HP-clinoenstatite magnesium metasilicate, silver substitutional on silicon (AgSi), sublattice concentration 1/8 by r2SCAN+rVV10 => net spin magnetization integrated over the cell 1 μ_B, largest single-site spin moment (m_max) 0.641 μ_B
calcium rhodium nitride (CaRhN) [P42/mmc], gallium substitutional on rhodium (GaRh), sublattice concentration 1/8 by r²SCAN => cell length a 3.746 Å, lattice parameter c 6.836 Å, avg. dopant–NN distance (2 neighbors) 1.844 Å, ΔV/V (per-atom volumes) -1.225 %
Rb3AuI2 [I4/mmm] by WC (remark: doubtful: it includes the strain energy of another functional's geometry) => formation enthalpy -1.2 eV/atom
yttrium indium aluminum nitride (YInAlN3) [P21], calcium substitutional on yttrium (CaY), sublattice concentration 1/6 by r2SCAN+rVV10 => net spin magnetization integrated over the cell 1 μ_B, largest single-site spin moment (m_max) 0.372 μ_B
hafnium zirconium bismuth arsenide (Hf3ZrBi2As2) [P3m1], (11-20) surface plane, film thickness 3.9 Å by GGA-PBEsol => near-Fermi-level density of states (DOS, window half-width ≈ 0.2 eV) 0.639 states/eV per atom
BiRhO3 [Pnma], (001) surface, 10.6 Å film by mBEEF (remark: doubtful: the cells may differ in a second way, such as a distortion that only some of them made, so their differences needn't come from the stated change) => EA 4.4 eV
intermetallic Pd8In2Bi [Cmmm], zinc substitutional on indium (ZnIn), sublattice concentration 1/6 by r²SCAN => near-Fermi-level density of states (DOS, window half-width ≈ 0.4 eV) 0.469 states/eV per atom
Li2SrPH [Cmcm] by GGA-PBEsol => calculated VBM–CBM gap 1.4 eV
intermetallic YRh2Sn [P63/mmc] by GGA-PBEsol => near-Fermi-level density of states (DOS, window half-width ≈ 0.4 eV) 0.753 states/eV per atom
In2Ga3AsSb4 [R3m], (11-20) surface, 8.8 Å film by HSE => ionization potential 5.0 eV
yttrium hafnium zirconium nitride (Y2HfZrN4) [P2/m], neutral hafnium-on-yttrium antisite (HfY) (site 2 of 2), vs. pure elements, 32 atoms/cell by HSE (remark: doubtful: it includes the strain energy of another functional's geometry) => defect formation energy 0.8 eV
intermetallic Pb7GaSn [P312] by r²SCAN => volume per atom 30 Å³/atom
nickel(II) selenite (NiSeO3) [Pnma] by HSE12 (remark: not the ground state) => calculated largest eigenvalue gap in the neighborhood of the Fermi level 4.981 eV, calculated highest occupied to lowest unoccupied eigenvalue gap 4.981 eV, largest single-site spin moment (m_max) 1.794 μ_B [expt.: ordered moment 2.11 μB (for Ni, 2.3 K, neutron powder diffraction)]
intermetallic Mg3Zn8Al [R3m] by PET-OMat-S (machine-learned potential) => Voigt–Reuss–Hill shear modulus 15.75 GPa, Young's modulus (Voigt–Reuss–Hill average) 43.65 GPa, elastic stiffness c11 90.22 GPa, elastic stiffness c12 52.38 GPa, elastic stiffness c13 48.57 GPa, elastic stiffness c33 95.10 GPa
4H-germanium carbide, neutral germanium monovacancy (VGe) (site 1 of 2), cell size N_atoms = 32 by B1WC (remark: doubtful) => net spin magnetization integrated over the cell 0.500 μ_B, largest single-site spin moment (m_max) 0.341 μ_B
LaNi2GeN [C2/c], neutral nickel monovacancy (VNi), vs. pure elements, 30 atoms/cell by PET-OMat-S (machine-learned potential) => defect formation energy 1.4 eV
La4SbSe3 [Pmmm] by r²SCAN => cell length a 4.407 Å, b 6.235 Å, lattice parameter c 8.783 Å, ρ 6.292 g/cm3, average nearest-neighbor distance ⟨d_NN⟩ 3.085 Å, mean bond length at the Se site for 6-fold coordination 3.100 Å
ilmenite NiTiO3 [R-3] by r2SCAN+rVV10 (remark: not the ground state) => largest single-site spin moment (m_max) 1.657 μ_B [expt.: ordered moment 2.2 μB (trigonal, for Ni, 4.2 K)]
half-Heusler VCoGe, arsenic substitutional on germanium (As_Ge), sublattice concentration 1/8 by RS-DDH (remark: doubtful: the run may have ended in a false, metastable or unconverged electronic or spin state) => calculated largest eigenvalue gap in the neighborhood of the Fermi level 0.980 eV, net spin magnetization integrated over the cell 0.250 μ_B, largest single-site spin moment (m_max) 0.058 μ_B
Zn2Si2As3Sb [C2] by DSH => calculated largest eigenvalue gap in the neighborhood of the Fermi level 1.318 eV, calculated highest occupied to lowest unoccupied eigenvalue gap 1.318 eV
intermetallic Y6Ru5Ag(001) surface [Immm], film thickness 21.5 Å by WC => work function Φ 3.2 eV
Zn2GeTe4 [I-42m] by r²SCAN => cell length a 6.120 Å, lattice parameter c 11.59 Å
germanous oxide (GeO) [Pmn21], two-dimensional crystal, 1-layer by TASK => EA 2.3 eV
intermetallic NbRu2Fe [P4/mmm] by LDA => near-Fermi-level density of states (DOS, window half-width ≈ 0.2 eV) 0.928 states/eV per atom, mean Fermi velocity ⟨v_F⟩ 2.851 10⁵ m/s, spin polarisation in the vicinity of the Fermi level -44.56 %, largest single-site spin moment (m_max) 2.888 μ_B